YAuGe (P63mc): theory against experiment

Lattice constant a: calculated: HSE06+D3 4.387 Å; HSEsol 4.404 Å; vdW-DF-cx 4.422 Å; SCAN 4.373 Å; B3LYP 4.489 Å; DFT (PBE) 4.472 Å; DFT (LDA) 4.375 Å; r2SCAN0 4.415 Å; MS2 4.407 Å; hybrid DFT (HSE06) 4.439 Å; PBE0 4.44 Å; DFT (PBEsol) 4.413 Å; revPBE+D3 4.42 Å; DFT (r2SCAN) 4.422 Å | measured: 4.406 Å (single crystal, 295 K, single-crystal X-ray diffraction); 4.41 Å (diffraction)
Volume: calculated: hybrid DFT (HSE06) 20.81 Å³/atom; DFT (r2SCAN) 20.93 Å³/atom; DFT (PBE) 21.23 Å³/atom; DFT (LDA) 19.76 Å³/atom; r2SCAN+D4 20.72 Å³/atom; PBE+D3 20.41 Å³/atom; SCAN 20.48 Å³/atom; r2SCAN+D3(BJ)-ATM+SOC 20.6 Å³/atom; rev-vdW-DF2 20.8 Å³/atom; r2SCANh 20.82 Å³/atom; LAK 21.75 Å³/atom; DFT (PBEsol) 20.29 Å³/atom; rVV10 21.71 Å³/atom; PET-OMat-S (machine-learned potential) 21.22 Å³/atom | measured: 20.52 Å³/atom (diffraction)
Band gap: calculated: DFT (PBEsol) 0.00 eV; rev-vdW-DF2 0.00 eV; r2SCAN+D3(BJ)-ATM+SOC 0.00 eV; BEEF-vdW 0.00 eV; DFT (PBE) 0.00 eV; hybrid DFT (HSE06) 0.00 eV; DFT (r2SCAN) 0.00 eV; DFT (LDA) 0.00 eV; LDA (VWN) 0.00 eV; SCAN 0.00 eV; r2SCAN+rVV10 0.00 eV | measured: 0 eV (a metal, no gap)
Debye temperature: calculated: PBE+D3 282 K; DFT (PBE) 265 K; hybrid DFT (HSE06) 291 K; DFT (PBEsol) 282 K; r2SCAN+rVV10 281 K; DFT (r2SCAN) 273 K; MS2 284 K; r2SCANh 282 K; vdW-DF3-opt2 261 K; DFT (LDA) 289 K; r2SCAN+D3 283 K; vdW-DF-cx 268 K; revTPSS 287 K; PBE0 296 K | measured: 289 K (calorimetric, T^3 term of the low-temperature specific heat)
Lattice constant c: calculated: DFT (PBE) 7.357 Å; DFT (LDA) 7.144 Å; PBE0 7.301 Å; DFT (r2SCAN) 7.412 Å; optB86b-vdW 7.27 Å; HSEsol 7.221 Å; vdW-DF2 7.627 Å; DFT (PBEsol) 7.216 Å; BLYP 7.592 Å; MS2 7.293 Å; revTPSS 7.231 Å; r2SCANh 7.394 Å; rVV10 7.376 Å; hybrid DFT (HSE06) 7.318 Å | measured: 7.301 Å (single crystal, 295 K, single-crystal X-ray diffraction)